DFT results

We ran HSE06+D3(BJ) on tetragonal NbTaTe (space group P4mm, no. 99) and found that its heat of formation is -0.4 eV atom⁻¹.

We ran vdW-DF3-opt1 on cubic GaRhV6 (space group Pm-3, no. 200) (-2.25% equibiaxial strain in (110)) and found that its DOS within ~0.2 eV of EF is 1.112 states/eV per atom.

When K2PtBr6 (space group P4/mnc) is calculated with HSE06@PBE, the calculated VBM–CBM gap is 2.4 eV.

When tetragonal Cs2HAuI6 (space group I4/mmm, no. 139) is calculated with DFT (PBEsol), the heat of formation is -0.9 eV atom⁻¹.

We ran GAM on rhombohedral VMgH6 (space group R-3m, no. 166) and found that its DOS within ~0.2 eV of EF is 0.348 states/eV per atom, its DOS spin polarization near EF is 67.15 % and its highest spin magnetic moment among all atomic sites is 1.411 Bohr magnetons.

When InB2NAs2 (space group P3m1) is calculated with DFT (r2SCAN), the heat of formation is 0.1 eV atom⁻¹.

We ran DFT-LDA on tetragonal PbNb2Ti (space group P42/mmc, no. 131) and found that its DOS within ~0.2 eV of EF is 1.639 states/eV per atom and its highest spin magnetic moment among all atomic sites is 0.000 Bohr magnetons.

We ran rVV10 on orthorhombic C10H4F2O2S (space group Pnma, no. 62) and found that its volume per atom is 11 A^3/atom. In the lab, C10H4F2O2S (Pnma) shows a volume of 11.22 Å³/atom (120 K, diffraction).